First-principles data

Q: What does TM give for Au8Ga4LiMgZn2 in I4/mmm, tetragonal?
A: The theoretical band gap is 0.00 eV.

Task: estimate the rev-vdW-DF2 result for At2Ba in P-3m1, trigonal.
Answer: theoretical band gap 2.84 eV

Task: estimate the r2SCAN+rVV10 result for MoSeTe in Cm (-1.5% biaxial strain in the (100) plane).
Answer: theoretical band gap 0.93 eV

Task: estimate the DFT-r2SCAN result for IrNi3Pt4Si4 in Pm, monoclinic.
Answer: theoretical band gap 0.00 eV

Q: What does DFT-HSE06 give for MoO6RbTe in P-31m, trigonal?
A: The theoretical band gap is 0.00 eV.

Q: What does DFT-HSE06 give for Mg2SSe5Zn4 in Cm, monoclinic?
A: The theoretical band gap is 2.80 eV.

Task: estimate the mBEEF result for Ge3Mg4Se5Te2 in R3m, rhombohedral.
Answer: theoretical band gap 0.83 eV

Q: What does HSE12s give for C3H9ClSi in P21/m (+1% biaxial strain in the (100) plane)?
A: The theoretical band gap is 7.30 eV.

Q: What does DFT-HSE06 give for MgPdPtGe2 in I-4m2?
A: The theoretical band gap is 0.00 eV.

Task: estimate the DFT-HSE06 result for AgAl3Ti2 in P63/mmc, hexagonal.
Answer: theoretical band gap 0.00 eV

Q: What does DFT-HSE06 give for Mg4NiPtS8 in C2/m, monoclinic?
A: The theoretical band gap is 0.00 eV.

Q: What does DFT-HSE06 give for GeHgLi2S2Se2 in Fmm2, orthorhombic?
A: The theoretical band gap is 2.14 eV.

Task: estimate the PBEsol+D3(BJ) result for rhombohedral P (-1% uniaxial strain along [1-100]).
Answer: theoretical band gap 0.00 eV
In experiments on unstrained P (orthorhombic black phosphorus (A17), Cmce), the band gap is 0.35 eV.

Q: What does DFT-HSE06 give for AlMg2Zn in Amm2, orthorhombic?
A: The theoretical band gap is 0.00 eV.

Q: What does MN15 give for AsGa6N2P3 in P3m1, trigonal (+4.5% shear strain between [1-100] and [0001])?
A: The theoretical band gap is 1.32 eV.

Q: What does HSE06+D3(BJ) give for C2CdN2Se2 in P21/c?
A: The theoretical band gap is 3.68 eV.